Computed values

At the r2SCAN+D3(BJ) level, C14H16N2S6 [P-1] (at a pressure of 4 GPa) shows a lattice constant a of 4.119 Å, a unit-cell edge length b of 9.158 Å, a lattice parameter c of 9.584 Å, a mass density of 1.899 g/cm³ and an average nearest-neighbor distance of 1.238 Å.

According to r²SCAN, rutile magnesium difluoride has a lattice constant a of 4.622 Å, a lattice parameter c of 3.046 Å, a mass density of 3.179 g/cm³, an average nearest-neighbor distance of 1.980 Å, a minimum distance from F to its nearest neighbors of 1.980 Å and a longest F–neighbour distance in the first coordination sphere of 1.995 Å. In experiments on MgF2 (P42/mnm), a = 4.621, c = 3.053 Å and the density is 3.18 g/cm³ (Irtran-1).

According to r²SCAN, SrInSn4 [Immm] has a lattice constant a of 4.552 Å, a unit-cell edge length b of 7.170 Å, a lattice parameter c of 10.85 Å, a mass density of 6.351 g/cm³ and an average nearest-neighbor distance of 3.111 Å.

According to r²SCAN, Hf4RhCu [Cmmm] has a lattice constant a of 4.549 Å, a unit-cell edge length b of 10.70 Å, a lattice parameter c of 4.552 Å, a mass density of 13.20 g/cm³ and an average nearest-neighbor distance of 2.815 Å.

At the r2SCAN+D3(BJ) level, TaTi2Se4Te2 [P3m1] ((0001) plane strained biaxially by +2%) shows a lattice constant a of 3.622 Å, a lattice parameter c of 19.89 Å, a mass density of 6.229 g/cm³, an average nearest-neighbor distance of 2.667 Å, a minimum distance from Ti to its nearest neighbors of 2.604 Å and a longest Ti–neighbour distance in the first coordination sphere of 2.614 Å.

According to r²SCAN, HfTiIr4Zn2 [I-4m2] has a lattice constant a of 6.171 Å, a lattice parameter c of 12.46 Å, a mass density of 15.76 g/cm³, an average nearest-neighbor distance of 2.659 Å, a minimum distance from Zn to its nearest neighbors of 2.644 Å and a longest Zn–neighbour distance in the first coordination sphere of 3.182 Å.

According to r²SCAN, cubic MgTi2O4 (+1.2% [111] uniaxial strain) has a lattice constant a of 8.474 Å, a mass density of 4.019 g/cm³, an average nearest-neighbor distance of 1.982 Å, a minimum distance from Ti to its nearest neighbors of 2.050 Å, a longest Ti–neighbour distance in the first coordination sphere of 2.053 Å and a mean lateral strain ε_lat of -0.402 %. In the lab, unstrained MgTi2O4 (spinel, Fd-3m) shows a = 8.474 Å (normal spinel) and a density of 4.05 g/cm³ (pycnometry).

According to GGA-PBEsol, Ga2Sn4BiAs [C2] has a lattice constant a of 8.872 Å, a unit-cell edge length b of 12.64 Å, a lattice parameter c of 6.277 Å, a mass density of 5.987 g/cm³ and an average nearest-neighbor distance of 2.679 Å.

At the r²SCAN level, Cu2Ni3Sn2 [C2/m] ((001) plane strained biaxially by +0.75%) shows a lattice constant a of 11.47 Å, a unit-cell edge length b of 4.057 Å, a lattice parameter c of 4.855 Å, a mass density of 8.116 g/cm³, an average nearest-neighbor distance of 2.437 Å and a minimum distance from Sn to its nearest neighbors of 2.512 Å.

According to r²SCAN, Ba4CoNi3Ga8 [Cm] has a lattice constant a of 8.172 Å, a unit-cell edge length b of 14.18 Å, a lattice parameter c of 6.372 Å, a mass density of 6.373 g/cm³, an average nearest-neighbor distance of 2.640 Å and a ∠(a, c) of the conventional cell of 108.7 deg.

At the r²SCAN level, Ni5In2Sn [I4/mmm] shows a lattice constant a of 6.196 Å, a lattice parameter c of 5.823 Å, a mass density of 9.536 g/cm³ and an average nearest-neighbor distance of 2.630 Å.

According to GGA-PBEsol, CuZn7 [R-3m] has a lattice constant a of 5.400 Å, a lattice parameter c of 12.92 Å, a mass density of 7.959 g/cm³ and an average nearest-neighbor distance of 2.658 Å.

At the HSE level, BaGeS2O8 [R-3m] shows a lattice constant a of 5.393 Å, a lattice parameter c of 18.71 Å, a mass density of 4.249 g/cm³ and an average nearest-neighbor distance of 1.654 Å.

At the r²SCAN level, CdCrF6 [R-3] (remark: doubtful) shows a lattice constant a of 5.119 Å. Experiment gives it a = 5.14, c = 14.075 Å.

At the r²SCAN level, LuPt2Al2 [P4/nmm] (+1% uniaxial strain along [110]) shows a lattice constant a of 4.099 Å, a lattice parameter c of 10.61 Å, a mass density of 11.53 g/cm³, an average nearest-neighbor distance of 2.588 Å, a minimum distance from Al to its nearest neighbors of 2.417 Å and a longest Al–neighbour distance in the first coordination sphere of 2.528 Å.

At the r²SCAN level, Ge2Si3C2 [R3m] shows a lattice constant a of 3.445 Å, a lattice parameter c of 61.23 Å, a mass density of 4.013 g/cm³, an average nearest-neighbor distance of 2.047 Å, a minimum distance from Ge to its nearest neighbors of 1.980 Å and a longest Ge–neighbour distance in the first coordination sphere of 2.373 Å.

At the GGA-PBEsol level, FeCo2PtN [P4/mmm] shows a lattice constant a of 3.739 Å, a lattice parameter c of 3.820 Å, a mass density of 11.91 g/cm³, an average nearest-neighbor distance of 2.032 Å, a minimum distance from Co to its nearest neighbors of 1.869 Å and a longest Co–neighbour distance in the first coordination sphere of 1.869 Å.

According to r²SCAN, Mg2Pt2ZnIn [P-4m2] has a lattice constant a of 4.369 Å, a lattice parameter c of 6.217 Å, a mass density of 8.662 g/cm³, an average nearest-neighbor distance of 2.669 Å, a minimum distance from Zn to its nearest neighbors of 2.644 Å and a longest Zn–neighbour distance in the first coordination sphere of 2.644 Å.

At the r²SCAN level, TaNb10 [C2/m] shows a lattice constant a of 16.80 Å, a unit-cell edge length b of 3.296 Å, a lattice parameter c of 7.408 Å, a mass density of 9.321 g/cm³, an average nearest-neighbor distance of 2.847 Å and a ∠(a, c) of the conventional cell of 105.5 deg.

According to r2SCAN+D3(BJ), C16H6Cl2N4 [P21/c] (at a pressure of 1.5 GPa) has a lattice constant a of 3.562 Å, a unit-cell edge length b of 18.66 Å, a lattice parameter c of 8.911 Å, a mass density of 1.884 g/cm³, an average nearest-neighbor distance of 1.252 Å and a minimum distance from C to its nearest neighbors of 1.080 Å.

According to r²SCAN, Ti3MoAl2 [P4/mmm] (at a pressure of 8 GPa) has a lattice constant a of 3.174 Å, a lattice parameter c of 9.076 Å, a mass density of 5.332 g/cm³, an average nearest-neighbor distance of 2.694 Å, a minimum distance from Mo to its nearest neighbors of 2.662 Å and a longest Mo–neighbour distance in the first coordination sphere of 3.174 Å.

At the r²SCAN level, PbZnTe2 [R-3m] (at a pressure of 1 GPa) shows a lattice constant a of 4.266 Å, a lattice parameter c of 21.50 Å, a mass density of 7.758 g/cm³, an average nearest-neighbor distance of 2.975 Å, a minimum distance from Te to its nearest neighbors of 2.896 Å and a longest Te–neighbour distance in the first coordination sphere of 3.211 Å.

According to r²SCAN, CoCrF6 [R-3] has a lattice constant a of 4.897 Å, a lattice parameter c of 13.25 Å, a mass density of 4.073 g/cm³ and an average nearest-neighbor distance of 1.885 Å.

At the HSE level, Mg2InSbO6 [R3] (+2% [0001] uniaxial strain) shows a lattice constant a of 5.217 Å, a lattice parameter c of 14.38 Å, a mass density of 5.602 g/cm³, an average nearest-neighbor distance of 2.016 Å, a minimum distance from In to its nearest neighbors of 2.107 Å and a longest In–neighbour distance in the first coordination sphere of 2.271 Å. Experiment gives unstrained Mg2InSbO6 (rhombohedral Mg3TeO6 type, R-3) a density of 5.43 g/cm³ (X-ray density).

At the GGA-PBEsol level, B2 MgY [Pm-3m] shows a lattice constant a of 3.757 Å, a mass density of 3.545 g/cm³ and an average nearest-neighbor distance of 3.254 Å. As measured, it has a = 3.797 Å (diffraction).

At the r²SCAN level, PbSnTe2 [P4/mmm] shows a lattice constant a of 4.566 Å, a lattice parameter c of 6.457 Å, a mass density of 7.168 g/cm³ and an average nearest-neighbor distance of 3.228 Å.

According to r²SCAN, Hf3NbN4 [Pmmm] has a lattice constant a of 3.175 Å, a unit-cell edge length b of 4.490 Å, a lattice parameter c of 6.353 Å, a mass density of 12.55 g/cm³ and an average nearest-neighbor distance of 2.216 Å.

At the r²SCAN level, Ta6V2Pd [Immm] (+0.5% [010] uniaxial strain) shows a lattice constant a of 3.289 Å, a unit-cell edge length b of 9.518 Å, a lattice parameter c of 9.588 Å, a mass density of 14.32 g/cm³, an average nearest-neighbor distance of 2.750 Å and a minimum distance from Ta to its nearest neighbors of 2.741 Å.

At the r²SCAN level, PbGe2SeTe2 [I4/mmm] shows a lattice constant a of 4.277 Å, a lattice parameter c of 18.20 Å, a mass density of 6.848 g/cm³ and an average nearest-neighbor distance of 2.948 Å.

At the r2SCAN+D3(BJ) level, C2H2BClF3N [P-1] shows a lattice constant a of 7.390 Å, a unit-cell edge length b of 7.432 Å, a lattice parameter c of 9.089 Å, a mass density of 1.963 g/cm³, an average nearest-neighbor distance of 1.283 Å and a minimum distance from N to its nearest neighbors of 1.142 Å.

At the r2SCAN+D3(BJ) level, C8H20AsLiO4 [C2/c] (remark: doubtful: two programs disagree under rVV10) shows a lattice constant a of 12.83 Å and a unit-cell edge length b of 8.005 Å.

According to r2SCAN+rVV10, molybdenum(IV) telluride [C2/m] has a lattice constant a of 14.67 Å, a unit-cell edge length b of 3.480 Å, a lattice parameter c of 6.322 Å, a mass density of 7.411 g/cm³, an average nearest-neighbor distance of 2.734 Å and a ∠(a, c) of the conventional cell of 102.8 deg. Measurements on MoTe2 (P63/mmc) find a density of 7.7 g/cm³.